Simulation summary

Formula & Symmetry & System & Functional & Remark & Result & observed \\
\hline
wurtzite gallium nitride & - & +3% biaxial strain in the (11-20) plane, other dimensions held & HSE06 & - & computed min. direct gap 2.615 eV & unstrained GaN (2H, P63mc): band gap 3.4 eV \\
MgZr2O5 & Cmcm, #63 & - & DD-RSH-CAM+SOC & - & computed min. direct gap 7.945 eV & - \\
cuprite cuprous oxide & - & +2% biaxial strain in the (110) plane & LAK & - & computed min. direct gap 0.853 eV & unstrained Cu2O (Pn-3m): band gap 2.2 eV (direct) \\
AsSI (arsenic sulfoiodide) & P2_1/m, #11 & on the lattice of AsSBr & rVV10 & - & computed min. direct gap 1.323 eV & - \\
MgCu2In2S5 & Cm, #8 & - & PBEsol & doubtful: the gap is so narrow that the bands may be crossed or inverted & computed min. direct gap 0.112 eV & - \\
SrPdO3 & C2/m & +2% biaxial strain in the (010) plane, other dimensions held & r²SCAN & - & computed min. direct gap 1.906 eV & - \\
SrPbSe2 & P4/mmm, #123 & - & HSEsol & - & computed min. direct gap 1.247 eV & - \\
SrCa2S3 & P-3m1, #164 & - & HSE06 & - & computed min. direct gap 4.176 eV; hole conductivity effective mass (directional harmonic mean) 0.507 m_0 & - \\
La4Ti3O12 & R-3, #148 & +2.25% biaxial strain in the (0001) plane, other dimensions held & HSE06 & - & computed min. direct gap 4.439 eV & La4Ti3O12 (R-3): optical gap 3.9 eV (at an unstated temperature, from a diffuse-reflectance Tauc plot, on a powder) \\
CsKPdH2 & I4mm, #107 & - & PBEsol & - & computed min. direct gap 1.232 eV & - \\
GeSi7 & Pmm2, #25 & - & HSE06 & - & computed min. direct gap 1.263 eV & - \\
Tl2HgSiSe4 & I-42m & +3% biaxial strain in the (100) plane, other dimensions held & HSE06 & - & computed min. direct gap 1.648 eV; energy difference ΔE with respect to the unstrained lattice 9.867 meV per atom; average in-plane stress (tensile positive) 1.758 GPa & - \\